Calculated properties

crystal & symmetry & case & method & remark & calculated energy band gap [eV] & measured \\
\hline
AgAuI2 & P63/mmc & - & DFT-HSE06 & - & 2.17 & - \\
CGe & C2/m & - & DFT-HSE06 & - & 0.66 & - \\
rhombohedral CdZn$_{3}$S$_{4}$ & R3m & at a pressure of 1.5 GPa & DFT-r2SCAN & - & 2.14 & Cd0.25Zn0.75S (alloy, P63mc): band gap 3.2 eV (film, optical absorption) \\
plattnerite (PbO$_{2}$) & - & - & DFT-HSE06 & - & 0.32 & optical gap 1.7 eV (β) \\
Mo2GaC MAX phase & P63/mmc & - & DFT-HSE06 & - & 0.00 & band gap 0 eV (MAX phase, a metal, no gap) \\
orthorhombic W$_{2}$Nb$_{2}$CN$_{3}$ & Amm2 & in the unit cell of Ta$_{2}$Nb$_{2}$CN$_{3}$ & HISS & - & 0.00 & - \\
tetragonal V$_{4}$Au & I4/m & - & DFT-HSE06 & - & 0.00 & - \\
tetragonal Zn$_{5}$Se$_{4}$Te & I$\bar{4}$m2 & under biaxial strain of -2% in the (100) plane & HSEsol & - & 1.98 & - \\
tetragonal LiAlS$_{2}$ & I$\bar{4}$2d & - & DFT-PBEsol & - & 3.37 & - \\
Ba2AgCu & P4/mmm & - & DFT (LDA) & - & 0.00 & - \\
cubic Mn$_{2}$CoGe & F$\bar{4}$3m & -3% equibiaxial strain in (001), other strain components zero & WC & doubtful & 0.00 & - \\
rhombohedral Y$_{2}$OSeF$_{2}$ & R$\bar{3}$m & - & DFT-PBEsol & - & 2.52 & - \\
zinc-blende InSb & F$\bar{4}$3m & at a pressure of 1 GPa & DFT-HSE06 & - & 0.44 & InSb (zincblende, F-43m) at ambient pressure: band gap 0.17 eV (300 K) \\
cubic Sc$_{3}$GeO & Pm$\bar{3}$m & in the unit cell of Sc$_{3}$SnO & HISS & - & 0.00 & - \\
triclinic As$_{4}$S$_{3}$O & P1 & under biaxial strain of -3% in the (001) plane & rVV10 & - & 0.36 & - \\
zinc-blende TiN & - & - & MS-B86bl & - & 0.00 & TiN (rock-salt (B1), Fm-3m): band gap 0 eV (a metal, no gap) \\